Computed values

At the PW91 level, the (010) surface of TaNbAsP (Imm2) (3.4 Å film) (remark: doubtful: the gap is so narrow that the bands may be crossed or inverted) shows a calculated band gap of 0.12 eV.

According to HSE06@PBE, the (010) facet of orthorhombic Au₂O₃ (gold(III) oxide) (No. 43) (12.8 Å thick) has a calculated band gap of 1.28 eV.

At the EAM (force field) level, cubic Cu₃Ni (No. 221) shows an energy of mixing from Ni and Cu in the Fm-3m structure of 18.74 meV/atom.

According to PET-MAD-S 1.6 (machine-learned potential), Cd2ZnS2Se (Cm) has a volume of 24.3 Å³/atom.

At the PBE level, the trigonal Cd₆Te₅Se (101̄0) surface (No. 157) (13.9 Å thick) shows a mean distance to the nearest neighbour of 2.774 Å, a distance between the film's outermost nuclei of 12.03 Å and a shortest distance between two atoms of 2.673 Å.

At the PBEsol level, the (11-20) surface of WSiC2 (P3m1) (7.7 Å film) shows a density of states within about 0.2 eV of the Fermi level of 0.349 states/eV per atom.

According to PBEsol, monoclinic AlIn₄As₃Sb₂ (No. 8) has a mean distance from In to its 4 nearest neighbours of 2.709 Å and a mean distance from Al to its 4 nearest neighbours of 2.550 Å.

According to r2SCAN, the orthorhombic Mg₆SiGe₂ (001) surface (No. 71) (20.2 Å thick) has an electron affinity of 3.55 eV.

According to HSE06@PBE, the orthorhombic ordered Ga₀.₅Al₀.₅As (110) surface (No. 31) (7.2 Å thick) has a calculated band gap of 1.06 eV.

At the r2SCAN level, a two-dimensional (2D) nanosheet of hexagonal NbSe₂ (niobium diselenide) (No. 194) (4-layer stack) shows a density of states within about 0.2 eV of the Fermi level of 0.871 states/eV per atom.

At the LDA level, a neutral K vacancy in KSc3VP4 (P-43m) (36-atom cell) (remark: doubtful) shows a density of states within about 0.4 eV of the Fermi level of 0.924 states/eV per atom.

According to HSE06, the (110) surface of TiSnS4 (Imma) (10.2 Å film) has a calculated smallest direct gap of 1.660 eV.

According to PBE, Cl substituting for O (next to 2 Si) in HfSiO4 (Cmmm) (6.25% Cl) (remark: doubtful) has a mean distance from the doped site to its 2 nearest neighbours of 2.402 Å.

According to PBE, zinc-blende GaAs (F-43m) has a volume of 24.0 Å³/atom. When it is measured, the volume is 22.59 Å³/atom (diffraction).

At the PBE level, orthorhombic PdNiSi₂ (No. 31) shows a lattice constant a of 3.411 Å, a lattice constant b of 5.430 Å, a lattice constant c of 5.922 Å, a density of 6.699 g/cm³, a mean distance to the nearest neighbour of 2.358 Å and a shortest distance between two atoms of 2.357 Å.

At the PBEsol level, the orthorhombic Ga₂BAsSb₂ (100) surface (No. 44) (4.0 Å thick) shows an ionization potential of 4.83 eV.

According to PBE, hexagonal ZrTe (zirconium monotelluride) (No. 187) has a volume of 24.3 Å³/atom. When it is measured, the volume is 23.63 Å³/atom (diffraction).

According to PBEsol, α-cristobalite silica (No. 92) has a volume of 14.9 Å³/atom. When it is measured, the volume is 14.27 Å³/atom (diffraction).

At the MACE-MPA-0+D3(BJ) (machine-learned potential) level, neutral Yᵢ in rhombohedral LiYS₂ (No. 166) (supercell size: 28 atoms, reference: pure elements) shows a formation energy of -0.81 eV.

At the r²SCAN+rVV10 level, a two-dimensional (2D) nanosheet of orthorhombic germanium monosulfide (No. 62) (3-layer stack) shows an electron affinity of 3.58 eV. Experiment gives GeS (Pnma) an electron affinity of 4.11 eV (photoemission ionisation energy minus band gap).

At the PBE level, orthorhombic Mn₂Co₂AlIn₃ (No. 69) shows a magnetic moment of 0.94 μB/atom.

According to PBE, YC6 (P63/mmc) has a density of states within about 0.4 eV of the Fermi level of 0.220 states/eV per atom.

At the PBEsol level, orthorhombic TiTaSi₄ (No. 22) shows a volume of 14.1 Å³/atom.

According to PBEsol, hexagonal TiSi (titanium monosilicide) (No. 194) has a volume of 16.5 Å³/atom.

At the LDA level, the (010) facet of lautite (CuAsS) (5.6 Å thick) shows an electron affinity of 4.20 eV.

At the PBE level, a (010) film of TaW (about 12 Å thick ({110} on the underlying cubic axes), with Ti for the outermost Ta) shows a density of states within about 0.2 eV of the Fermi level of 1.192 states/eV per atom, a spin polarisation near the Fermi level of -1.15 % and a largest spin moment on one atom of 0.078 μB.

According to LDA, a neutral Li interstitial in In4GaAlN6 (P3m1) (36-atom cell) has a calculated gap between filled and empty levels of 0.000 eV and a calculated widest gap near the Fermi level of 0.229 eV.

At the EAM (force field) level, Al (Fm-3m) shows a longitudinal speed of sound in a polycrystal of 6.358 km/s, a transverse speed of sound in a polycrystal of 3.084 km/s and an elastic Debye temperature of 404.4 K. Experimentally, it has a longitudinal speed of sound of 6.42 km/s (298 K, rolled), a transverse speed of sound of 3.04 km/s (298 K) and a Debye temperature of 428 K (referred to 0 K).

At the PBE level, neutral v_Nb in tetragonal Nb₂VCN₂ (No. 139) (simulation box of 30 atoms) shows a density of states within about 0.4 eV of the Fermi level of 0.446 states/eV per atom.

At the PBEsol level, the rhombohedral CdZnSSe (112̄0) surface (No. 160) (6.1 Å thick) shows a surface energy of 0.45 J/m2.

According to PBEsol, siderite (iron carbonate) (No. 167) has a magnetic moment of 0.80 μB/atom.

According to r2SCAN, a (111) surface slab of CuNi₃ (~8 Å thick) has a density of states within about 0.2 eV of the Fermi level of 1.019 states/eV per atom, a spin polarisation near the Fermi level of -75.11 % and a largest spin moment on one atom of 0.707 μB.